First-principles data

Experiment gives Ni3P (I-4) a volume of 10.98 Å³/atom (diffraction). At the MS2 level, Ni3P in Pm-3m, cubic shows a mean atomic volume of 10.2 Å3/atom.

According to PBEsol, SnZrSr2O6 in I4/m, tetragonal (-1.6% biaxial strain in the (100) plane) has a mean atomic volume of 13.2 Å3/atom.

In the lab, TlSe (I4/mcm) shows a volume of 28.02 Å³/atom (diffraction). According to r2SCAN, tetragonal TlSe in I4/mcm, tetragonal has a mean atomic volume of 29.2 Å3/atom.

At the PET-MAD-S 1.6 (machine-learned potential) level, ZnPb2Te3 in I-4m2, tetragonal shows a mean atomic volume of 40.0 Å3/atom.

According to PBE, Pt2Hg2O7 in Fd-3m has a mean atomic volume of 12.5 Å3/atom.

According to PBEsol, In3AlB2N6 in Cm (at 2.5 GPa) has a mean atomic volume of 10.8 Å3/atom.

According to PET-MAD-S 1.6 (machine-learned potential), CoAuAs2 in P-3m1, trigonal (-1.5% biaxial strain in the (10-10) plane) has a mean atomic volume of 16.6 Å3/atom.

As measured, CuGaS2 (I-42d) has a volume of 18.75 Å³/atom (diffraction). At the PBE+D3(BJ) level, chalcopyrite CuGaS2 in I-42d shows a mean atomic volume of 18.4 Å3/atom.

At the SevenNet-0 (machine-learned potential) level, Ni3PtGe2Si2 in Pm, monoclinic (+0.5% uniaxial strain along [010]) shows a mean atomic volume of 13.7 Å3/atom.

According to PBE, PbCo3N in Pm-3m, cubic (remark: doubtful) has a mean atomic volume of 12.5 Å3/atom.

Measurements on unstrained CdCl2 (R-3m) find a volume of 24.94 Å³/atom (diffraction). At the PET-OMat-S+D3(BJ) (machine-learned potential) level, CdCl2 in R-3m, rhombohedral (+1.5% biaxial strain in the (0001) plane) shows a mean atomic volume of 25.6 Å3/atom.

At the r2SCAN level, AuTlAs2 in P4/mmm, tetragonal shows a mean atomic volume of 23.4 Å3/atom.